compound; symmetry; case; functional; result; measured
Y6NiI10; P-1; -; r2SCAN meta-GGA; "a 7.664 Å; b-axis length 9.612 Å; c 9.631 Å"; a = 7.57 Å (single crystal, 293 K, single-crystal X-ray diffraction, on the paper's own axes)
rhombohedral LaOF; -; -; DFT (PBEsol); "a 4.011 Å; c 20.05 Å; density ρ 6.204 g/cc; mean nearest-neighbour distance 2.439 Å; average distance d_avg from La to the 8 nearest atoms 2.480 Å"; "a = 4.051, c = 20.213 Å (β); LaOF (CaF2 type, Fm-3m): density = 6 g/cm³ (X-ray density from lattice constants, X-ray diffraction)"
Ti3Hf2C2N3; Imm2; -; r2SCAN meta-GGA; "a 3.135 Å; b-axis length 4.375 Å; c 15.64 Å"; -
NiGaSi2O6; R3, No. 146; -; r2SCAN meta-GGA; "a 4.722 Å; c 14.48 Å; density ρ 4.997 g/cc; mean nearest-neighbour distance 1.810 Å; average distance d_avg from Si to the 6 nearest atoms 1.788 Å"; -
TaReSi; P31m, No. 157; Nb dopant on a Ta site, substitution level 1/9; r2SCAN meta-GGA; "a 6.830 Å; c 3.286 Å; ⟨d⟩ from the doped site to its 11 NNs 2.799 Å; change in cell volume per atom 0.071 %"; -
PVS4; C2/m, No. 12; -; rVV10; "a 11.36 Å; b-axis length 6.858 Å; c 6.257 Å; density ρ 2.865 g/cc; mean nearest-neighbour distance 2.138 Å; lattice parameter β (conventional cell) 91.15 deg"; -
LiNbO3-type MgTiO3; -; Cd dopant on a Ti site, substitution level 1/8; r2SCAN meta-GGA; "a 5.099 Å; c 13.88 Å; ⟨d⟩ from the doped site to its 3 NNs 2.123 Å; change in cell volume per atom 2.381 %"; -
Au6AgSn5; Pm, No. 6; -; r2SCAN meta-GGA; "a 4.248 Å; b-axis length 5.663 Å; c 11.39 Å"; -